Simulation summary

Calculations on Sc2Co3Ga (R-3m) with HSE06 yield an elastic stiffness coefficient c33 of 267.6 GPa, an elastic stiffness coefficient c44 of 40.37 GPa, a Poisson's ratio from the Hill-averaged bulk and shear moduli of 0.340, a speed of sound (longitudinal, polycrystalline) of 5.706 km/s, a shear sound speed (polycrystalline) of 2.807 km/s and an elastic Debye temperature θ_D of 390.7 K. With rVV10, we obtain for rhombohedral Ba2BiTaO6 a calculated band gap of 2.60 eV. Experiment gives Ba2BiTaO6 (R-3) a band gap of 3.2 eV (film, 40 nm, optical absorption). Calculations on CdZn3Se2Te2 (R3m) (+2.25% uniaxial strain along [11-20]) with HSE06 yield a lattice parameter a of 4.250 Å, a c-axis lattice parameter of 41.94 Å, a mass density of 5.399 g/cc, a mean nearest-neighbour (NN) spacing of 2.563 Å, a minimum first-shell coordination distance d_min of Te of 2.633 Å and a maximum first-shell Te–neighbour separation r_max of 2.761 Å. Calculations on trigonal Sn3S2Se4 (P3m1) (+1% uniaxial strain along [0001]) with SevenNet-l3i5+D3(BJ) (machine-learned potential) (remark: without LO-TO splitting) yield a highest phonon wavenumber at q = 0 (without LO–TO splitting) of 298 cm^-1. With HSE06, we obtain for hexagonal TiGaAl (P-6m2) (on the lattice of ScGaAl) a density of states N(E) averaged over approximately E_F ± 0.2 eV of 0.482 states/eV per atom and an avg. Fermi velocity v_F of 4.952 10⁵ m/s. Calculations on SrPd2GeP (I4mm) with PBEsol yield an incompressibility of 103 GPa. Calculations on tetragonal Ba2Sb (I4/mmm) with r2SCAN+SOC (remark: doubtful) yield a density of states N(E) averaged over approximately E_F ± 0.4 eV of 0.549 states/eV per atom. With HSE12s, we obtain for Sr2CaInO (P4/mmm) a V/N of 26.6 A^3/atom. Calculations on NbCoGa2 (P4/mmm) with r2SCAN yield a V/N of 14.0 A^3/atom. Calculations on hexagonal Fe3GaSb2 (P6/mmm) with r2SCAN yield a formation energy from the elements of 0.13 eV atom⁻¹. With r2SCAN, we obtain for trigonal Pb2SeTe (P3m1) (at 0.5 GPa) (remark: without LO-TO splitting) a highest phonon wavenumber at q = 0 (without LO–TO splitting) of 141 cm^-1. Calculations on tetragonal CuAlCl4 (copper(I) tetrachloroaluminate) (I-4) with RPA@r2SCAN (remark: doubtful: it includes the strain energy of another functional's geometry) yield a formation energy from the elements of -1.43 eV atom⁻¹. Calculations on orthorhombic Nb2Ni2SiGe (Imma) with HSE06 yield a shear sound speed (polycrystalline) of 3.285 km/s and an elastic Debye temperature θ_D of 457.1 K. With HISS, we obtain for hexagonal KCaYF6 (P-6) a calculated smallest valence-to-conduction band gap at the same k-point of 10.95 eV, a harmonic average of the effective mass of holes over crystal directions of 5.182 m₀, a VRH shear modulus G of 39.79 GPa, an isotropic Young's modulus in the Voigt–Reuss–Hill (VRH) scheme of 102.2 GPa, a Poisson's ratio from the Hill-averaged bulk and shear moduli of 0.284 and a speed of sound (longitudinal, polycrystalline) of 5.792 km/s. Calculations on bronze-phase titanium dioxide (+1% uniaxial strain along [001]) with HSE06 yield a calculated smallest valence-to-conduction band gap at the same k-point of 4.577 eV. Measurements on unstrained TiO2 (anatase, I41/amd) find a smallest direct gap of 3.5 eV. Calculations on tetragonal IrCoCuAl3 (P4mm) with PBEsol yield a calculated band gap of 0.00 eV.